{"formula": "Ca2YS3", "sg": "P-3m1", "case": "+1.5% uniaxial deformation along [0001]", "xc": "r2SCAN+D3(BJ)", "average volume per atom [Å³ per atom]": 22.0}
{"formula": "MoN", "sg": "P63/mmc", "xc": "GGA-PBEsol", "average volume per atom [Å³ per atom]": 9.8, "experimental value": "MoN (P63mc): volume 10.01 Å³/atom (diffraction)"}